Q: What does r2SCAN give for monoclinic Zr3Ni2Be4 in C2/m, monoclinic?
A: The total magnetic moment per atom is 0.00 μ_B/atom.

Q: What does PBE give for half-Heusler LiAlGe?
A: The total magnetic moment per atom is 0.00 μ_B/atom.

Task: estimate the r2SCAN result for CaTi2O4-type iron(II,III) oxide.
Answer: total magnetic moment per atom 0.00 μ_B/atom
In the lab, Fe3O4 (magnetite) shows a saturation moment per atom of 0.586 μB (saturation moment per formula unit, 0 K).

Q: What does r²SCAN+U give for rhombohedral FeMoO3 in R3c, rhombohedral (remark: the magnetic order is undecided)?
A: The total magnetic moment per atom is 0.00 μ_B/atom.

Task: estimate the r2SCAN result for triclinic Be3BrF5 in P1, triclinic.
Answer: total magnetic moment per atom 0.00 μ_B/atom

Task: estimate the r²SCAN+rVV10 result for rhombohedral Na4CrSe2Br3 in R-3m, rhombohedral (remark: the magnetic order is undecided).
Answer: total magnetic moment per atom 0.30 μ_B/atom

Task: estimate the PBE result for CaCu5-type YCo5.
Answer: total magnetic moment per atom 1.19 μ_B/atom
Experiment gives it a saturation moment per atom of 1.39 μB (CaCu5 type, 4.2 K).

Q: What does r2SCAN give for tetragonal LiSc(SO4)2 in P4_2/m, tetragonal?
A: The total magnetic moment per atom is 0.00 μ_B/atom.

Task: estimate the r²SCAN+rVV10 result for tetragonal LiCu2As2 in I4/mmm, tetragonal.
Answer: total magnetic moment per atom 0.00 μ_B/atom

Q: What does r2SCAN give for Li2C2O4 in P-1?
A: The total magnetic moment per atom is 0.00 μ_B/atom.

Q: What does r2SCAN give for tetragonal BaCaTiO4 in I-4, tetragonal?
A: The total magnetic moment per atom is 0.00 μ_B/atom.

Task: estimate the r2SCAN result for tetragonal Mn4Fe2Zn in I4/mmm, tetragonal.
Answer: total magnetic moment per atom 0.85 μ_B/atom

Task: estimate the r2SCAN result for LiAlC in Pnma.
Answer: total magnetic moment per atom 0.00 μ_B/atom

Q: What does r2SCAN give for Sr2CrReO6 in Fm-3m?
A: The total magnetic moment per atom is 0.10 μ_B/atom.
In the lab, Sr2CrReO6 (Fm-3m) shows a saturation moment per atom of 0.129 μB (film, magnetometry).

Q: What does r²SCAN+rVV10 give for GdOsC2 in Amm2 (remark: the magnetic order is undecided)?
A: The total magnetic moment per atom is 0.00 μ_B/atom.

Task: estimate the r2SCAN result for rhombohedral CuMnO3 in R3c, rhombohedral.
Answer: total magnetic moment per atom 0.40 μ_B/atom

Task: estimate the PBE result for tetragonal LiNiCuAs in P4/nmm, tetragonal.
Answer: total magnetic moment per atom 0.00 μ_B/atom

Task: estimate the r2SCAN result for hexagonal NaCaGa2Sn2 in P6_3/mmc, hexagonal.
Answer: total magnetic moment per atom 0.00 μ_B/atom

Q: What does r2SCAN give for monoclinic Lu2NbO5(OH) in P2_1, monoclinic?
A: The total magnetic moment per atom is 0.00 μ_B/atom.

Q: What does r²SCANh give for tetragonal Li2CuPO4 in I-42m, tetragonal?
A: The total magnetic moment per atom is 0.00 μ_B/atom.

Task: estimate the r²SCAN+U result for RbBa2Cr2F11 in I4/mmm.
Answer: total magnetic moment per atom 0.00 μ_B/atom

Task: estimate the r²SCAN+U result for orthorhombic CoMnCrO4 in Imma, orthorhombic.
Answer: total magnetic moment per atom 0.00 μ_B/atom

Q: What does PBE give for Rb3FeO4 in P-42c?
A: The total magnetic moment per atom is 0.00 μ_B/atom.

Q: What does PBE give for cubic TlBa2NbO6 in Fm-3m, cubic?
A: The total magnetic moment per atom is 0.00 μ_B/atom.